{"compound": "GaSCl", "space_group": "P21/m", "method": "r2SCAN+D3(BJ)", "remark": "without LO-TO splitting", "top zone-centre optical mode [cm⁻¹]": 442}
{"compound": "tetragonal VCo3Al2", "space_group": "P4/mmm", "system": "at the lattice parameters of ZrCo3Al2", "method": "r²SCAN", "remark": "without LO-TO splitting", "top zone-centre optical mode [cm⁻¹]": 294}
{"compound": "orthorhombic Li2CsCl3", "space_group": "Immm", "method": "BEEF-vdW", "remark": "doubtful: the result may have an error that comes from the set-up or the analysis; without LO-TO splitting", "top zone-centre optical mode [cm⁻¹]": 415}
{"compound": "tetragonal BaTiN2", "space_group": "P4/nmm", "method": "GAM", "remark": "without LO-TO splitting", "top zone-centre optical mode [cm⁻¹]": 759}
{"compound": "InFeB2O6", "space_group": "R-3", "system": "+1% uniaxial strain along [11-20]", "method": "MACE-MPA-0 (machine-learned potential)", "remark": "not the ground state; without LO-TO splitting", "top zone-centre optical mode [cm⁻¹]": 1133}
{"compound": "ScFe", "space_group": "Pm-3m", "method": "DFT-LDA", "remark": "without LO-TO splitting", "top zone-centre optical mode [cm⁻¹]": 245}
{"compound": "orthorhombic ZrRhNiCu", "space_group": "Pmmm", "system": "+4.5% strain along the [001] axis, no transverse cell relaxation", "method": "r²SCAN", "remark": "without LO-TO splitting", "top zone-centre optical mode [cm⁻¹]": 210}
{"compound": "trigonal In2Al4P3As3", "space_group": "P3m1", "method": "MACE-MPA-0 (machine-learned potential)", "remark": "without LO-TO splitting", "top zone-centre optical mode [cm⁻¹]": 426}
{"compound": "monoclinic V4Ni", "space_group": "C2/m", "method": "r²SCAN", "remark": "without LO-TO splitting", "top zone-centre optical mode [cm⁻¹]": 305}
{"compound": "Nb5Pt", "space_group": "Cmmm", "method": "PET-OMat-S (machine-learned potential)", "remark": "without LO-TO splitting", "top zone-centre optical mode [cm⁻¹]": 232}
{"compound": "monoclinic Ba2YAu5S6", "space_group": "C2/m", "method": "GGA-PBEsol", "remark": "without LO-TO splitting", "top zone-centre optical mode [cm⁻¹]": 317}
{"compound": "tetragonal RbKMgH4", "space_group": "I4mm", "system": "external pressure of 10 GPa", "method": "r²SCAN", "remark": "without LO-TO splitting", "top zone-centre optical mode [cm⁻¹]": 1531}
{"compound": "tetragonal MoAgNi2", "space_group": "I-4m2", "method": "HSE", "remark": "without LO-TO splitting", "top zone-centre optical mode [cm⁻¹]": 261}
{"compound": "tetragonal Sc2HfCu", "space_group": "P4/mmm", "system": "uniaxially strained by +0.5% along [001]", "method": "r²SCAN", "remark": "without LO-TO splitting", "top zone-centre optical mode [cm⁻¹]": 187}
{"compound": "tetragonal CoRh4Ti5", "space_group": "P4/mmm", "method": "PET-OMat-S (machine-learned potential)", "remark": "without LO-TO splitting", "top zone-centre optical mode [cm⁻¹]": 274}
{"compound": "monoclinic CaPb2SnTe4", "space_group": "P2/m", "system": "uniaxially strained by -1.2% along [001]", "method": "HSE", "remark": "without LO-TO splitting", "top zone-centre optical mode [cm⁻¹]": 168}
{"compound": "BaSrAu2P2", "space_group": "P-3m1", "method": "GGA-PBEsol", "remark": "without LO-TO splitting", "top zone-centre optical mode [cm⁻¹]": 219}
{"compound": "hexagonal indium oxide", "space_group": "P6_3/mmc", "system": "external pressure of 6 GPa", "method": "r²SCAN", "remark": "without LO-TO splitting", "top zone-centre optical mode [cm⁻¹]": 646, "observed": "In2O3 (cubic bixbyite, Ia-3) at ambient pressure: highest zone-centre phonon 636.2 cm⁻¹ (single crystal, 10 K, Raman spectroscopy)"}
{"compound": "tetragonal Mg3GaN3", "space_group": "P4/mmm", "method": "HSE", "remark": "without LO-TO splitting", "top zone-centre optical mode [cm⁻¹]": 853}
{"compound": "rhombohedral VAlO2", "space_group": "R-3m", "method": "r²SCAN", "remark": "doubtful: the cells may be in different spin or electronic states, so their differences needn't come from the stated change; without LO-TO splitting", "top zone-centre optical mode [cm⁻¹]": 628}
{"compound": "Mg4SeTe3", "space_group": "Cmmm", "method": "r²SCAN", "remark": "without LO-TO splitting", "top zone-centre optical mode [cm⁻¹]": 309}
{"compound": "orthorhombic Rb3K3OSe2", "space_group": "Fmm2", "system": "at the lattice parameters of Rb3K3OTe2", "method": "GGA-PBEsol", "remark": "without LO-TO splitting", "top zone-centre optical mode [cm⁻¹]": 318}
{"compound": "monoclinic VBiO5", "space_group": "C2/c", "method": "r2SCAN+D3(BJ)", "remark": "without LO-TO splitting", "top zone-centre optical mode [cm⁻¹]": 904}
{"compound": "hexagonal Sc4InSnC2", "space_group": "P-6m2", "method": "GGA-PBEsol", "remark": "without LO-TO splitting", "top zone-centre optical mode [cm⁻¹]": 544}